delafossite copper indium oxide in R-3m was studied in DFT (PBEsol), where its theoretical Eg equals 0.40 eV.
Within HSE06@PBE, an ultrathin sheet of Bi1 Sb3 Se2 Te4 (biaxial in-plane strain ε = +1%) is found to have a theoretical Eg of 0.98 eV.
Experimentally, PbHfO3 (perovskite, Pbam) at ambient pressure has a band gap of 3.4 eV (optical measurement). Within PBEsol0, cubic perovskite lead hafnium oxide (at 4 GPa, starting from the Pm-3m structure) is found to have a theoretical Eg of 4.13 eV.
In the lab, Ga0.75Al0.25As (alloy, F-43m) shows a band gap of 1.81 eV (film, 300 K, direct, reflectivity). ordered Ga0.75Al0.25As in Amm2 was studied in WC, where its theoretical Eg equals 0.27 eV.
NaCu4Bi2 in R-3m was studied in DFT (PBEsol), where its theoretical Eg equals 0.00 eV.
Experiment gives unstrained PbSe (rocksalt, Fm-3m) a band gap of 0.26 eV (direct). rock-salt lead monoselenide (-0.5% (111) biaxial strain) was studied in LAK, where its theoretical Eg equals 1.11 eV.
Al3 As6 Ga2 In1 in Cm (-0.5% (001) biaxial strain) was studied in DFT (PBEsol), where its theoretical Eg equals 0.65 eV.
Within PBE+D3(BJ), As1 Ga1 In1 P1 in P3m1 is found to have a theoretical Eg of 0.00 eV.
In the lab, WSi2 (hexagonal, P6222) shows a band gap of 0.4 eV (film, resistivity vs temperature). tetragonal tungsten silicide ((001) biaxial strain, ε∥ = +2%, ε⊥ = 0) was studied in DFT (PBEsol), where its theoretical Eg equals 0.00 eV.
When O9 Te2 V2 (Fdd2) is measured, the band gap is 2.0 eV (single crystal, absorption edge). Within r2SCAN meta-GGA, O9 Te2 V2 in Fdd2 is found to have a theoretical Eg of 2.32 eV.
2H delafossite copper aluminum dioxide was studied in WC, where its theoretical Eg equals 1.95 eV.
Within AM05, Au1 Cu9 Ga2 in P3m1 (-0.8% (0001) biaxial strain) is found to have a theoretical Eg of 0.00 eV.
Within PBE+D3(BJ), Lu1 Nb1 Se6 in Pm is found to have a theoretical Eg of 0.00 eV.
Ag1 Co6 Ni1 in P-6m2 was studied in revTPSS, where its theoretical Eg equals 0.00 eV.
Within DFT (PBEsol), HfMoTi2O8 in C2/m is found to have a theoretical Eg of 0.00 eV.
ScVZn2 in P4/mmm (on the lattice of ScVCu2) was studied in DFT (PBEsol), where its theoretical Eg equals 0.00 eV.